Calculated properties

compound; symmetry; case; method; volume [Å³/atom]; observed
BaCdTiSe4; P21/m; -; SevenNet-0 (machine-learned potential); 29.7; -
SnGe3; R3m; pressurized to 0.5 GPa; r2SCAN meta-GGA; 25.6; -
Ga2Y2Ge2N; I4/mmm; pressurized to 2.5 GPa; DFT (PBEsol); 17.9; -
inverse perovskite InSc3N; -; +1.2% (111) biaxial strain; PET-OMAD-S (machine-learned potential); 17.5; unstrained InSc3N (Pm-3m): volume = 17.60 Å³/atom (diffraction)
Ga3In2As5; Imm2; +3% (001) biaxial strain; MACE-MPA-0 (machine-learned potential); 26.6; -
Al3In2AsP4; R3m; -; DFT (PBEsol); 22.8; -
CdK4AsP; R3m; -; DFT (PBEsol); 36.1; -
V4Ni3; P6/mmm; -; r²SCAN+rVV10; 11.8; -